Computed values

* cassiterite (SnO2), at 4 GPa: DFT-PBEsol (remark: doubtful) volume 12.0 Å³/atom; vs expt.: SnO2 (P42/mnm) at ambient pressure: volume = 11.92 Å³/atom (diffraction)